InScY2N4 (P2/m), (001)-plane biaxial strain: -2.4%; GGA-PBEsol (remark: without LO-TO splitting); ω_max(Γ) 600 cm^-1
ordered TiGa0.5Al0.5 (Cmmm); GGA-PBE (remark: without LO-TO splitting); ω_max(Γ) 333 cm^-1
Si5Ge7 (P3); PET-OMAD-S (machine-learned potential) (remark: without LO-TO splitting); ω_max(Γ) 458 cm^-1
B8 AlAs; BLYP (remark: without LO-TO splitting); ω_max(Γ) 352 cm^-1; vs measured: AlAs (zinc blende, F-43m): highest zone-centre phonon = 363 cm⁻¹ (Raman)
La2SbF2Cl (P4mm); GGA-PBE (remark: without LO-TO splitting); ω_max(Γ) 267 cm^-1
rock-salt ScAs (Fm-3m); PET-OMAD-S (machine-learned potential) (remark: without LO-TO splitting); ω_max(Γ) 235 cm^-1
ZnPbO2 (P4/nmm), (001)-plane biaxial strain: +3%; GGA-PBEsol (remark: without LO-TO splitting); ω_max(Γ) 468 cm^-1
CdF2 (Fm-3m), on the lattice of HgF2; GGA-PBE (remark: without LO-TO splitting); ω_max(Γ) 242 cm^-1; vs measured: unstrained CdF2 (Fm-3m): highest zone-centre phonon = 315 cm⁻¹ (300 K, Raman scattering)